GGA-PBE gives rhombohedral CoPtSi4 (space group R-3m, no. 166) an energy of formation of -0.46 eV per atom. GGA-PBE predicts that orthorhombic HfO8Zr3 (space group Pmm2, no. 25) (biaxial ε∥ = +0.5%, (010) plane) has a longest distance from Hf to its first shell of neighbours of 2.073 Å and a strain normal to the (010) plane of -0.394 %. Stillinger-Weber (force field) gives trigonal HgS4Zn3 (space group P3m1, no. 156) (biaxial ε∥ = +1.5%, (0001) plane) an energy relative to the unstrained cell of 3.793 meV/atom and a mean in-plane stress, positive in tension of 1.973 GPa. PBEsol+U predicts that GeTi3O8 (space group P2/m) has a volume of 10.5 Å³ per atom. DFT-LDA predicts that trigonal GaInP2 (space group P3m1, no. 156) has an energy of formation of -0.28 eV per atom. PET-OMat-S (machine-learned potential) predicts that hexagonal O3SrTi (space group P63/mmc, no. 194) has a lowest optical phonon at the zone centre (negative if imaginary) of -99.57 cm⁻¹. GGA-PBE gives trigonal CN2Ti2V (space group P3m1, no. 156) a volume of 9.4 Å³ per atom. PBE+U gives orthorhombic Cr2Fe2NiO8 (space group Cmce, no. 64) a net moment of 0.61 μB per atom. GGA-PBEsol predicts that CoPd (space group R-3m) has a density of states within about 0.2 eV of the Fermi level of 1.150 states/eV per atom, a mean Fermi velocity of 3.418 10⁵ m/s, a spin polarisation near the Fermi level of -74.51 % and a largest spin moment on one atom of 1.951 μB. Experiment gives Co0.5Pd0.5 (alloy, Fm-3m) an ordered moment of 1.97 μB (for Co, magnetic diffuse neutron scattering). GGA-PBEsol predicts that monoclinic B2CoFe (space group P21/m, no. 11) (biaxial ε∥ = +2.4%, (010) plane) has a largest spin moment on one atom of 0.973 μB and a mean in-plane stress, positive in tension of 9.232 GPa. r2SCAN+rVV10 gives orthorhombic Br2Pb (space group Cmce, no. 64) (remark: doubtful: a label or description may not fit the structure that was computed) a lattice constant a of 4.459 Å, a lattice constant b of 7.526 Å, a lattice constant c of 12.89 Å, a density of 5.636 g/cm³ and a mean distance to the nearest neighbour of 3.038 Å. Experiment gives Br2Pb (Pnma) a density of 6.66 g/cm³ (given as specific gravity). MACE-MPA-0 (machine-learned potential) gives triclinic Hf3O8Zr (space group P1, no. 1) (biaxial ε∥ = -1.5%, (001) plane) a volume of 11.2 Å³ per atom.